Simulation summary

Na3TeF (No. 221), under biaxial strain of +1.5% in the (001) plane, other dimensions fixed; HSE; calculated direct band gap: 3.194 eV; hole effective mass mh* harmonically averaged over directions: 0.769 mₑ; E(ε) − E(0): 2.052 meV atom⁻¹; average in-plane stress (tensile positive): 1.069 GPa
AgTePSe (R3m); GGA-PBEsol; calculated direct band gap: 0.176 eV
YIn2BiTe6 (No. 8); HSE06+D3(BJ); calculated direct band gap: 1.239 eV
Pb3GeS2Se2 (Cmmm); TASK; calculated direct band gap: 0.972 eV
Cu6SrF8 (No. 148), +2.25% biaxial strain parallel to (0001); evGW0@r²SCAN; calculated direct band gap: 2.005 eV
Zn3SeTe2 (No. 21), under biaxial strain of +1.5% in the (001) plane, other dimensions fixed; GGA-PBEsol; calculated direct band gap: 0.185 eV
C2H12N12O4 (C2/c), at 2 GPa; DD-r²SCANH; calculated direct band gap: 4.798 eV
CBr2S4 (Pna21); GW (G0W0 from r²SCAN); calculated direct band gap: 3.427 eV
MoLiRbO4 (No. 159); HSE; calculated direct band gap: 6.273 eV
BiCdAsO5 (No. 2), -3% biaxial strain parallel to (001); r²SCAN; calculated direct band gap: 3.778 eV
C18H8N4O2 (C2/m); HSE06+D3; calculated direct band gap: 2.892 eV
TlBiSeTe (No. 187); B3LYP; calculated direct band gap: 1.556 eV
VGaO4 (No. 12), fixed GaNbO4 cell; HSE; calculated direct band gap: 3.576 eV
SnAg2Te3 (No. 36); GGA-PBEsol (remark: doubtful: the gap is so narrow that the bands may be crossed or inverted); calculated direct band gap: 0.056 eV
C7H4BrNO (No. 4), under 2 GPa pressure; r²SCAN+D3(BJ)-ATM; calculated direct band gap: 2.723 eV
ordered In0.5Al0.5Cl3 (No. 5), uniaxial strain ε = +1.5% along [100]; DD-PBE0; calculated direct band gap: 6.684 eV; median optical transition energy E_med: 12.50 eV
MgTa2O6 (P42/mnm), -4.5% biaxial strain in the (001) plane, other dimensions held; DSH; calculated direct band gap: 5.770 eV [observed: unstrained MgTa2O6 (P42/mnm): band gap 4.28 eV (absorption edge in optical transmission)]
ordered PdTe0.5Se0.5S (No. 1), +1% biaxial strain parallel to (001); HSE; calculated direct band gap: 1.291 eV
Cs3SO4Br (No. 215); HSE; calculated direct band gap: 4.919 eV
NbCuO3 (No. 14), +1.6% biaxial strain parallel to (100); HSE; calculated direct band gap: 1.850 eV; median optical transition energy E_med: 5.986 eV [observed: unstrained NbCuO3 (C2/m): smallest direct gap 2.09 eV (powder, diffuse reflectance)]
Tl2ScLuSe4 (No. 10); HSE; calculated direct band gap: 1.601 eV
SnAg2CaS4 (No. 23); HSE; calculated direct band gap: 2.388 eV
ordered In0.75Al0.25As0.5Sb0.5 (No. 115), uniaxial strain ε = +2.4% along [100]; B3PW91; calculated direct band gap: 0.653 eV
GaFeMnMo (No. 215); HISS; calculated direct band gap: 0.296 eV
CH2ClI (No. 33); DD-RSH-CAM; calculated direct band gap: 6.194 eV
NbSbO5 (No. 129); DSH; calculated direct band gap: 5.322 eV
ordered In0.375Ga0.625P0.875Sb0.125 (No. 6); HSEsol; calculated direct band gap: 0.234 eV
Rb2CdSnTe4 (I-42m); M11; calculated direct band gap: 5.935 eV
CaTlInPbI6 (R3); TASK; calculated direct band gap: 3.964 eV
C4H12Cl6O4Ta2 (P-1); HSE06+D3; calculated direct band gap: 4.644 eV
BiZnAsO5 (No. 2); GGA-PBEsol; calculated direct band gap: 3.278 eV
BiMg2KCsSb (No. 39); evGW0@PBEsol; calculated direct band gap: 1.082 eV